Benchmark for C14H10Cl4FeO2S7 (P-1)

Volume. In the lab it is 14.71 Å³/atom (296 K, diffraction). Calculations give 14 Å³/atom with r2SCAN+rVV10, 14.18 Å³/atom with r2SCAN+D3(BJ), 15.32 Å³/atom with MACE-MPA-0+D3(BJ) (machine-learned potential), 14.04 Å³/atom with rVV10 and 14.16 Å³/atom with vdW-DF-cx.